* CsNaS (P4/nmm): r2SCAN+rVV10 formation energy per atom -1.32 eV atom⁻¹
* SrCaAl4O8 (Imm2): r2SCAN formation energy per atom -3.32 eV atom⁻¹
* Sr4Mn2O7 (Amm2): r2SCAN+U formation energy per atom -2.67 eV atom⁻¹
* OsSi2P4 (Cmc21): r2SCAN formation energy per atom -0.37 eV atom⁻¹
* BeV2O6 (P43212): r2SCAN formation energy per atom -2.60 eV atom⁻¹
* Ce2Ru5Ge4 (Fmmm): r2SCAN formation energy per atom -0.51 eV atom⁻¹
* CsHgCl3 (Pmm2): HSE06 formation energy per atom -1.32 eV atom⁻¹
* VOs3 (Pm-3m): PBE formation energy per atom -0.06 eV atom⁻¹
* Cs3ZnCl5 (I4/mcm): PBE formation energy per atom -1.81 eV atom⁻¹
* Sr2CoSnO6 (R-3): r2SCAN+rVV10 formation energy per atom -2.24 eV atom⁻¹
* RaBa2Cl6 (I4/mmm): r2SCAN0 formation energy per atom -3.00 eV atom⁻¹
* Zr2MnH6 (I4/mmm): r2SCAN formation energy per atom -0.44 eV atom⁻¹
* BaZnSiS4 (I222): r2SCAN+rVV10 formation energy per atom -1.39 eV atom⁻¹
* TcO(SO4) (C2/c): r2SCAN formation energy per atom -1.41 eV atom⁻¹
* LiMg2AlTe4 (I-4): HSEsol formation energy per atom -0.92 eV atom⁻¹
* YCrB4 (Pbam), spin-restricted: r2SCAN formation energy per atom -0.66 eV atom⁻¹
* Ac2S3 (Pnma): r2SCAN+rVV10 formation energy per atom -2.56 eV atom⁻¹
* KBiTi2O6 (I4mm): r2SCAN+rVV10 formation energy per atom -2.72 eV atom⁻¹
* ZnCo2F6 (Immm): r2SCAN+rVV10 formation energy per atom -2.33 eV atom⁻¹
* Ca3NbN3 (Cmcm): r2SCAN formation energy per atom -1.21 eV atom⁻¹
* Ga4AlN5 (I-4): r2SCANh formation energy per atom -0.86 eV atom⁻¹
* Mn3Ni8Al5 (Pm-3m): r2SCAN formation energy per atom -0.53 eV atom⁻¹
* HgP2N4 (Ama2): r2SCAN+rVV10 formation energy per atom -0.28 eV atom⁻¹
* LaMnO3 (C2/c): r2SCAN+U formation energy per atom -3.01 eV atom⁻¹ [measured: LaMnO3 (Pnma): formation enthalpy = -1425 kJ/mol (298.15 K, experimental standard enthalpy)]